{"compound": "orthorhombic CuPdCa", "space_group": "Pnma, no. 62", "system": "(210) face", "method": "DFT (r2SCAN)", "surface energy [J/m²]": 1.0}
{"compound": "wurtz-stannite CdAg2SiS4", "method": "G0W0@r²SCAN", "electrons' onset of fast impact ionisation by G0W0 [eV]": 7.4, "holes' onset of fast impact ionisation by G0W0 [eV]": 7.4, "lifetime of electrons 15 eV above the conduction bottom by G0W0 [fs]": 0.68, "calculated band gap by G0W0, as the ionisation rates use it [eV]": 2.40, "experiment": "band gap 2.56 eV (powder, diffuse reflectance)"}
{"compound": "orthorhombic ZnHf4N2", "space_group": "Cmcm, no. 63", "method": "r²SCAN+rVV10", "volume [Å³ per atom]": 15}
{"compound": "tetragonal NbTl2CsS4", "space_group": "I-42m, no. 121", "method": "r²SCAN+rVV10", "volume [Å³ per atom]": 31}
{"compound": "monoclinic InSrF5", "space_group": "C2/c, no. 15", "method": "r²SCAN+rVV10", "shear modulus [GPa]": 42, "Young's modulus [GPa]": 110}
{"compound": "monoclinic LaYO4", "space_group": "P21/m, no. 11", "method": "hybrid DFT (HSE06)", "calculated band gap [eV]": 4.2}
{"compound": "monoclinic ZrNa2Te3", "space_group": "C2/m, no. 12", "method": "hybrid DFT (HSE06)", "calculated band gap [eV]": 1.3}
{"compound": "RbCuO", "space_group": "I4/mmm", "method": "hybrid DFT (HSE06)", "volume [Å³ per atom]": 22, "experiment": "volume 22.04 Å³/atom (diffraction)"}
{"compound": "pyrochlore Nd2Ce2O7", "system": "(331) face", "method": "DFT (r2SCAN)", "surface energy [J/m²]": 0.9}
{"compound": "monoclinic GaMnNd2O6", "space_group": "P21/c, no. 14", "method": "hybrid DFT (HSE06)", "remark": "4f moments left out; the magnetic order is undecided", "net moment [μB per atom]": 0.4, "experiment": "GaMnNd2O6 (alloy, Pnma): saturation moment per atom 0.608 μB (5 K, magnetometry in a 5 T field)"}
{"compound": "hexagonal Cu2Pt3Sr", "space_group": "P6/mmm, no. 191", "method": "r²SCAN+rVV10", "shear modulus [GPa]": 70, "Young's modulus [GPa]": 184}
{"compound": "inverse spinel Ga2NiO4", "space_group": "Imma, no. 74", "method": "r²SCAN+U", "density [g/cm³]": 6.16, "energy above competing phases [meV/atom]": 6}
{"compound": "TaMo2", "space_group": "I4/mmm", "system": "(102) surface", "method": "r²SCAN+rVV10", "surface energy [J/m²]": 3.7}
{"compound": "monoclinic Ru16Bi7AsO48", "space_group": "Cm, no. 8", "method": "DFT (r2SCAN)", "largest atomic moment [μB]": 1.34, "magnetisation [T]": 0.08, "lead of parallel spins over the best other order [meV per magnetic atom]": -48}
{"compound": "tetragonal SnTl2Li2Te4", "space_group": "P42/mcm, no. 132", "method": "r²SCAN+rVV10", "calculated band gap [eV]": 0.4}
{"compound": "tetragonal GaZnAgSe3", "space_group": "I-42d, no. 122", "system": "neutral vacancy on the Ag sublattice (V_Ag)", "method": "r²SCAN+rVV10", "change of the net moment by a vacancy [μB]": 0.00}
{"compound": "rhombohedral Ta2Zr3C5", "space_group": "R-3m, no. 166", "system": "Ga interstitial (Ga_i)", "method": "DFT (r2SCAN)", "change of the cell's net moment with one Ga atom added [μB]": 0.00}
{"compound": "GaNbO4", "space_group": "C2/m", "method": "hybrid DFT (HSE06)", "volume [Å³ per atom]": 12, "experiment": "GaNbO4 (C2): volume 12.59 Å³/atom (diffraction)"}
{"compound": "YTl2", "space_group": "Cmmm", "system": "(010) surface", "method": "DFT (r2SCAN)", "work function [eV]": 3.5}
{"compound": "monoclinic Pd5Se4", "space_group": "P21/c, no. 14", "system": "(10-2) face", "method": "RPBE", "adsorption energy of H by RPBE [eV]": 0.10, "adsorption energy of OH by RPBE [eV]": 1.04, "adsorption energy of H less that of OH by RPBE [eV]": -0.94}
{"compound": "triclinic CoTa8Ti7C16", "space_group": "P-1, no. 2", "method": "DFT (r2SCAN)", "volume [Å³ per atom]": 11}
{"compound": "tetragonal AlSc7Ag8Ba16O32", "space_group": "I4/mmm, no. 139", "system": "(114) face", "method": "DFT (r2SCAN)", "remark": "may be polar", "surface energy [J/m²]": 1.0}
{"compound": "SrV2O5", "space_group": "Pmmn", "method": "r²SCAN+rVV10", "density [g/cm³]": 4.33, "energy above competing phases [meV/atom]": 17, "cohesive energy [eV/atom]": 6.21}
{"compound": "orthorhombic TbTeI", "space_group": "Pmmn, no. 59", "method": "rev-vdW-DF2", "density [g/cm³]": 6.04, "energy above competing phases [meV/atom]": 14}
{"compound": "monoclinic Zr4HfN", "space_group": "C2/c, no. 15", "method": "DFT (r2SCAN)", "bulk modulus [GPa]": 121}
{"compound": "PtSi2", "space_group": "Fm-3m", "system": "(210) surface", "method": "DFT (r2SCAN)", "surface energy [J/m²]": 1.0}
{"compound": "triclinic Ir8FeNi7La16O48", "space_group": "P-1, no. 2", "method": "r²SCAN+U", "density [g/cm³]": 8.34, "energy above competing phases [meV/atom]": 5, "states at Fermi level [per eV per atom]": 0.20}
{"compound": "monoclinic V4As3", "space_group": "C2/m, no. 12", "method": "DFT (r2SCAN)", "remark": "another defect is cheaper", "energy of the cheapest swap of two unlike atoms [eV]": 4.60}
{"compound": "Pd4Cu3Ga2", "space_group": "I4/mmm", "method": "DFT (r2SCAN)", "energy of formation [eV per atom]": -0.4}
{"compound": "rhombohedral Sc8C3N", "space_group": "R-3m, no. 166", "method": "r²SCAN+rVV10", "energy of formation [eV per atom]": -0.8}
{"compound": "monoclinic MgB12C2", "space_group": "Pm, no. 6", "method": "hybrid DFT (HSE06)", "calculated band gap [eV]": 2.1}
{"compound": "hexagonal Ni2As", "space_group": "P-62m, no. 189", "system": "(11-21) face, spin-unpolarized", "method": "DFT (r2SCAN)", "surface energy [J/m²]": 0.9}